| Compound | Space group | Case | Method | Remark | Result | measured |
|---|---|---|---|---|---|---|
| (10-10) trigonal Co3Mn2Ge surface | P-3m1, trigonal | 3.5 Å thick film | PBEsol | doubtful | magnetic moment 1.8 μB/atom | - |
| wurtzite MgTe | - | Ir(Mg), doped with 4.17% iridium | PBEsol | - | M_tot per cell 3 Bohr magnetons; maximum spin magnetic moment on a single atom 1.357 Bohr magnetons | - |
| (100) tetragonal CuYBC surface | P4/nmm, tetragonal | 8.9 Å thick film | PBEsol | - | density of states within about 0.2 eV of the Fermi energy 0.349 states/eV per atom | - |
| MgSc3Ir2 | P4/mmm | - | LDA | - | density of states within about 0.4 eV of the Fermi energy 0.621 states/eV per atom | - |
| (010) orthorhombic PdMn2Sc3Ge3 surface | Amm2, orthorhombic | 11.3 Å thick film | HSE06 | not the ground state | magnetic moment 0.9 μB/atom | - |
| tetragonal Zn3Zr12Sc | P4/mmm, tetragonal | W(Zr) (site 3 of 5), on 1 of 24 sublattice sites | r2SCAN | - | unit-cell parameter a 4.407 Å; unit-cell parameter c 17.26 Å; average nearest-neighbor distance at the 12-coordinate dopant site 2.998 Å; atomic volume change ΔΩ/Ω0 -1.155 % | - |
| tetragonal GaZnFe2 | P4/mmm, tetragonal | v(Zn)^×, 32-atom supercell | MGGAC | - | density of states within about 0.4 eV of the Fermi energy 0.515 states/eV per atom; spin polarization P close to the Fermi level -35.47 %; M_tot per cell 41.71 Bohr magnetons; maximum spin magnetic moment on a single atom 2.817 Bohr magnetons | - |
| Sn3GeRuP4 | P1 | - | PBEsol0 | - | calculated E_gap 2.1 eV | - |
| alpha-VNaO3 | - | - | r2SCAN | - | unit-cell parameter a 10.62 Å; unit cell dimension b 9.419 Å; unit-cell parameter c 5.880 Å | a = 10.543, b = 9.458, c = 5.876 Å (powder XRD, on the paper's own axes) |
| hexagonal Ti5Si3 | - | Cr(Ti) (15-fold site), on 1 of 20 sublattice sites | r2SCAN | - | unit-cell parameter a 7.439 Å; unit-cell parameter c 5.112 Å; average nearest-neighbor distance at the 15-coordinate dopant site 2.978 Å; atomic volume change ΔΩ/Ω0 -0.417 % | - |
| trigonal Ti3S5Te | P3m1, trigonal | - | MS0 | - | density of states within about 0.4 eV of the Fermi energy 0.318 states/eV per atom | - |
| FeTi2O5 | Cmcm | (001) surface, 20.0 Å film | PET-OMat-S (machine-learned potential) | - | surface energy per unit area 1.0 J/m^2 | - |
| (10-10) rhombohedral MoScO2 surface | R-3m, rhombohedral | 4.4 Å thick film | LDA | doubtful: it includes the strain energy of another functional's geometry | surface energy per unit area 1.4 J/m^2 | - |
| Ca2IrZn6 | P-3m1 | (0001) surface, 6.0 Å film | optPBE-vdW | doubtful: it includes the strain energy of another functional's geometry | surface energy per unit area 0.9 J/m^2 | - |
| orthorhombic Zn3MgTe4 | Amm2, orthorhombic | - | r²SCAN+D4 | - | calculated max. energy gap near EF 1.745 eV; calculated HOMO-LUMO gap 1.745 eV | Zn3MgTe4 (alloy, F-43m): band gap 2.4 eV (UV-vis-NIR transmittance) |
| (100) tetragonal Nb2TiSi2 surface | P4/mbm, tetragonal | 10.0 Å thick film | LDA | doubtful: it includes the strain energy of another functional's geometry | surface energy per unit area 3.1 J/m^2 | - |
| orthorhombic Pt2Ag6Mn | Immm, orthorhombic | - | PBEsol | - | mean Ag–neighbor distance (12 nearest neighbors) 2.825 Å | - |
| NbAu2 | P6/mmm | Pt substituting for Au, 3.12% Pt | r2SCAN | - | unit-cell parameter a 4.653 Å; unit-cell parameter c 2.747 Å; average nearest-neighbor distance at the 11-coordinate dopant site 2.843 Å; atomic volume change ΔΩ/Ω0 -0.225 % | - |
| Nb3MoRu2 | - | (010) film, about 13 Å thick ({110} on the underlying cubic axes), with Ni for the outermost Ru | BLYP | - | density of states within about 0.2 eV of the Fermi energy 0.966 states/eV per atom | - |
| hexagonal V3Ta3Si2Ge | P-6, hexagonal | - | r2SCAN | - | V/N 15 Å³/atom | - |
| NdH2O2Cl | P21/m | neutral O vacancy (site 1 of 2), 24-atom cell | PBEsol+SOC | doubtful | M_tot per cell 11.81 Bohr magnetons; maximum spin magnetic moment on a single atom 2.799 Bohr magnetons; largest magnitude of the atomic orbital moment μL 2.076 Bohr magnetons | - |
| orthorhombic VMgO3 | Cmcm, orthorhombic | - | PBEsol | - | magnetic moment 0.2 μB/atom | - |
| (010) monoclinic Zr8CN2 surface | C2/m, monoclinic | 11.5 Å thick film | r2SCAN | - | density of states within about 0.2 eV of the Fermi energy 0.776 states/eV per atom | - |
| scheelite-type WCaO4 | - | - | r2SCAN | - | unit-cell parameter a 5.259 Å; unit-cell parameter c 11.36 Å | a = 5.243, c = 11.374 Å (scheelite) |